DFT results

- F6MnW in R-3, No. 148: PBE cell length a 5.650 angstrom, lattice constant c 14.33 angstrom, mass per unit volume 4.437 g/cm³, mean nearest-neighbour (NN) spacing 2.004 angstrom, minimum first-shell coordination distance d_min of F 1.987 angstrom, longest F–X distance (X = first-shell neighbor) 2.120 angstrom
- CdPSbSn in R3m, No. 160: PBEsol cell length a 4.375 angstrom, lattice constant c 21.66 angstrom, mass per unit volume 5.327 g/cm³, mean nearest-neighbour (NN) spacing 2.622 angstrom, minimum first-shell coordination distance d_min of P 2.547 angstrom, longest P–X distance (X = first-shell neighbor) 2.674 angstrom
- Lu2Si2O7 in C2/m, +2% biaxial strain in the (001) plane: PBE cell length a 6.899 angstrom, b lattice parameter 9.047 angstrom, lattice constant c 4.670 angstrom, mass per unit volume 6.055 g/cm³, mean nearest-neighbour (NN) spacing 1.750 angstrom, minimum first-shell coordination distance d_min of Si 1.645 angstrom; vs measured: Lu2Si2O7 (C2/m): a = 6.762, b = 8.835, c = 4.711 Å (293 K, X-ray diffraction, on the paper's own axes); unstrained Lu2Si2O7 (type C (monoclinic), C2/m): density 6.02 g/cm³ (powder, 293 K, pycnometer)
- ZnO in F-43m, +1.6% uniaxial strain along [111]: PBE cell length a 4.629 angstrom, mass per unit volume 5.449 g/cm³, mean nearest-neighbour (NN) spacing 2.004 angstrom, minimum first-shell coordination distance d_min of Zn 2.004 angstrom, longest Zn–X distance (X = first-shell neighbor) 2.008 angstrom, average lateral strain -0.460 %; vs measured: unstrained ZnO (phase not stated): density 5606 kg/m³, or 5.606 g/cm³ (hexagonal); unstrained ZnO (zinc blende, F-43m): a = 4.463 Å
- Al2AsO8P in I-4, No. 82: PBEsol cell length a 7.156 angstrom, lattice constant c 14.99 angstrom, mass per unit volume 2.490 g/cm³, mean nearest-neighbour (NN) spacing 1.644 angstrom
- MgSnO2 in P21/m: r²SCAN+D3(BJ) cell length a 4.928 angstrom, b lattice parameter 3.488 angstrom, lattice constant c 7.434 angstrom, mass per unit volume 4.672 g/cm³, mean nearest-neighbour (NN) spacing 2.022 angstrom, angle between the a and c axes of the conventional cell 103.2 degrees
- Te in Pm-3m, No. 221, started as Pm-3m: PBE+D3(BJ) cell length a 3.143 angstrom, mass per unit volume 6.824 g/cm³, mean nearest-neighbour (NN) spacing 3.143 angstrom, minimum pair distance r_min around Te sites 3.143 angstrom; vs measured: Te (hexagonal-rhombohedral, P3121): density 6.24 g/cm³ (293 K)
- ordered Hf0.2Ti0.8Se2 in P-3m1, No. 164, +1.6% biaxial strain in the (0001) plane: PBE+D3(BJ) cell length a 3.591 angstrom, lattice constant c 29.14 angstrom, mass per unit volume 5.917 g/cm³, mean nearest-neighbour (NN) spacing 2.580 angstrom, minimum first-shell coordination distance d_min of Ti 2.563 angstrom, longest Ti–X distance (X = first-shell neighbor) 2.566 angstrom
- tetragonal zircon BiO4V, at 9 GPa: PBEsol cell length a 7.116 angstrom, lattice constant c 6.338 angstrom, mass per unit volume 6.703 g/cm³, mean nearest-neighbour (NN) spacing 1.802 angstrom, minimum first-shell coordination distance d_min of O 1.702 angstrom, longest O–X distance (X = first-shell neighbor) 1.702 angstrom; vs measured: BiO4V (I41/amd) at ambient pressure: a = 7.307, c = 6.466 Å; BiO4V (dreyerite, I41/amd) at ambient pressure: density 6.25 g/cm³ (X-ray)
- HfO8Ti2V in Cmmm, No. 65, +1.6% uniaxial strain along [100]: PBEsol cell length a 6.642 angstrom, b lattice parameter 6.565 angstrom, lattice constant c 5.939 angstrom, mass per unit volume 5.811 g/cm³, mean nearest-neighbour (NN) spacing 1.942 angstrom, minimum first-shell coordination distance d_min of O 1.908 angstrom
- Cd3SeTe2 in P3m1, No. 156: PBEsol cell length a 4.484 angstrom, lattice constant c 10.97 angstrom, mass per unit volume 5.835 g/cm³, mean nearest-neighbour (NN) spacing 2.714 angstrom
- CuS in P42/mmc, No. 131: PBEsol cell length a 3.429 angstrom, lattice constant c 5.929 angstrom, mass per unit volume 4.554 g/cm³, mean nearest-neighbour (NN) spacing 2.267 angstrom, minimum pair distance r_min around Cu sites 2.267 angstrom; vs measured: CuS (covellite, P63/mmc): density 4.68 g/cm³ (specific gravity)
- A-type O3Y2 in P-3m1, No. 164: PBEsol cell length a 3.637 angstrom, lattice constant c 5.783 angstrom, mass per unit volume 5.660 g/cm³, mean nearest-neighbour (NN) spacing 2.257 angstrom, minimum pair distance r_min around Y sites 2.185 angstrom; vs measured: O3Y2 (cubic, Ia-3): density 5 g/cm³ (theoretical density, X-ray and pycnometer)
- Se4SnTi in Imma, No. 74: PBEsol cell length a 7.013 angstrom, b lattice parameter 7.681 angstrom, lattice constant c 10.73 angstrom, mass per unit volume 5.544 g/cm³, mean nearest-neighbour (NN) spacing 2.584 angstrom
- Fe3Y in R-3m, No. 166: r2SCAN cell length a 5.193 angstrom, lattice constant c 24.36 angstrom, mass per unit volume 6.736 g/cm³, mean nearest-neighbour (NN) spacing 2.602 angstrom, minimum first-shell coordination distance d_min of Y 2.998 angstrom, longest Y–X distance (X = first-shell neighbor) 3.463 angstrom; vs measured: a = 5.133, c = 24.6 Å (PuNi3 type)
- BaMnCu9P4 in C2/m: PBE cell length a 23.56 angstrom, b lattice parameter 3.853 angstrom, lattice constant c 9.752 angstrom, angle between the a and c axes of the conventional cell 94.80 degrees
- Pb2HfTiO6 in P4/mmm: PBEsol cell length a 4.040 angstrom, lattice constant c 7.991 angstrom, mass per unit volume 9.379 g/cm³, mean nearest-neighbour (NN) spacing 2.137 angstrom, minimum pair distance r_min around Pb sites 2.771 angstrom
- O4TaTi in P-421m, No. 113, -1.5% biaxial strain in the (001) plane: r2SCAN cell length a 4.640 angstrom, lattice constant c 6.230 angstrom, mass per unit volume 7.250 g/cm³, mean nearest-neighbour (NN) spacing 1.961 angstrom, minimum first-shell coordination distance d_min of Ti 1.956 angstrom, longest Ti–X distance (X = first-shell neighbor) 2.106 angstrom
- AuCuO4Sc2 in P-6m2, No. 187, at 9 GPa: PBEsol cell length a 3.132 angstrom, lattice constant c 11.65 angstrom, mass per unit volume 6.950 g/cm³, mean nearest-neighbour (NN) spacing 1.943 angstrom, avg. NN distance at the Sc site (6 neighbors) 2.073 angstrom
- SiO2 in C2/c: PBE cell length a 8.960 angstrom, b lattice parameter 5.019 angstrom, lattice constant c 8.950 angstrom, mass per unit volume 2.134 g/cm³, mean nearest-neighbour (NN) spacing 1.620 angstrom, angle between the a and c axes of the conventional cell 111.7 degrees; vs measured: SiO2 (hexagonal quartz-like): density 2.65 g/cm³
- PtPd2Ni3Si3 in Pm: PBE cell length a 6.283 angstrom, b lattice parameter 3.401 angstrom, lattice constant c 6.301 angstrom, mass per unit volume 9.354 g/cm³, mean nearest-neighbour (NN) spacing 2.353 angstrom, angle between the a and c axes of the conventional cell 118.2 degrees
- ordered Hf0.5Zr0.5S2, 2D sheet, +2% uniaxial strain in its plane, at right angles to a shortest lattice vector: PBE cell length a 3.655 angstrom, b lattice parameter 6.477 angstrom, mean nearest-neighbour (NN) spacing 2.565 angstrom, geometric thickness (center to center of the outermost atoms) 2.869 angstrom, minimum first-shell coordination distance d_min of Zr 2.573 angstrom, longest Zr–X distance (X = first-shell neighbor) 2.596 angstrom
- MoS5SeW2 in Cm, No. 8, -1% uniaxial strain along [010]: PBE+D3(BJ) cell length a 12.36 angstrom, b lattice parameter 3.146 angstrom, lattice constant c 9.551 angstrom, mass per unit volume 7.343 g/cm³, mean nearest-neighbour (NN) spacing 2.413 angstrom, minimum first-shell coordination distance d_min of W 2.396 angstrom
- CoCrF7Sr in C2, No. 5: PBE+U cell length a 10.90 angstrom, b lattice parameter 10.06 angstrom, lattice constant c 5.471 angstrom, angle between the a and c axes of the conventional cell 118.5 degrees
- Co2H6SnZr in Amm2, No. 38: PBEsol cell length a 4.494 angstrom, b lattice parameter 3.390 angstrom, lattice constant c 11.09 angstrom, mass per unit volume 6.564 g/cm³, mean nearest-neighbour (NN) spacing 1.719 angstrom, minimum first-shell coordination distance d_min of H 1.547 angstrom
- HfN8Si5 in I-4, No. 82, +0.8% uniaxial strain along [001]: PBEsol cell length a 6.655 angstrom, lattice constant c 6.637 angstrom, mass per unit volume 4.870 g/cm³, mean nearest-neighbour (NN) spacing 1.759 angstrom, minimum first-shell coordination distance d_min of N 1.711 angstrom, longest N–X distance (X = first-shell neighbor) 1.810 angstrom
- β-quartz GeO2, at 6 GPa: PBE cell length a 5.252 angstrom, mass per unit volume 3.627 g/cm³; vs measured: GeO2 (tetragonal, P42/mnm) at ambient pressure: density 6.3 g/cm³
- ordered Mg1.5Zn0.5SnO4 in R-3m, No. 166, +1.6% uniaxial strain along [0001]: PBEsol cell length a 6.068 angstrom, lattice constant c 15.07 angstrom, mass per unit volume 5.220 g/cm³, mean nearest-neighbour (NN) spacing 2.012 angstrom, minimum first-shell coordination distance d_min of O 1.981 angstrom, longest O–X distance (X = first-shell neighbor) 2.105 angstrom
- C2MnNb4S4 in P2/m, No. 10, +3% uniaxial strain along [100]: PBEsol cell length a 5.816 angstrom, b lattice parameter 3.241 angstrom, lattice constant c 8.453 angstrom, mass per unit volume 6.199 g/cm³, mean nearest-neighbour (NN) spacing 2.250 angstrom, minimum first-shell coordination distance d_min of C 2.185 angstrom
- Mo4TaTiW2 in R-3m, No. 166, -1% biaxial strain in the (0001) plane: PBEsol cell length a 4.409 angstrom, lattice constant c 22.09 angstrom, mass per unit volume 13.13 g/cm³, mean nearest-neighbour (NN) spacing 2.705 angstrom, minimum first-shell coordination distance d_min of Ta 2.710 angstrom, longest Ta–X distance (X = first-shell neighbor) 2.768 angstrom
- Bi-IV in Cmce, No. 64: PBEsol cell length a 11.34 angstrom, b lattice parameter 6.663 angstrom, lattice constant c 6.534 angstrom, mass per unit volume 11.24 g/cm³, mean nearest-neighbour (NN) spacing 3.293 angstrom, minimum first-shell coordination distance d_min of Bi 3.251 angstrom; vs measured: Bi (Cmce): a = 4.53, c = 4.87 Å (film, 1 layer, 295 K, STM, on the paper's own axes); Bi (trigonal, R-3m): density 9.79 g/cm³ (single crystal, 295 K)
- Ti3Sn in Cmcm, +2% uniaxial strain along [010]: r2SCAN cell length a 5.701 angstrom, b lattice parameter 10.71 angstrom, lattice constant c 4.712 angstrom, mass per unit volume 6.056 g/cm³, mean nearest-neighbour (NN) spacing 2.803 angstrom, minimum first-shell coordination distance d_min of Ti 2.751 angstrom; vs measured: Ti3Sn (Cmcm): a = 5.87, b = 10.37, c = 4.76 Å (93 K, powder X-ray diffraction, on the paper's own axes); unstrained Ti3Sn (P63/mmc): density 6 g/cm³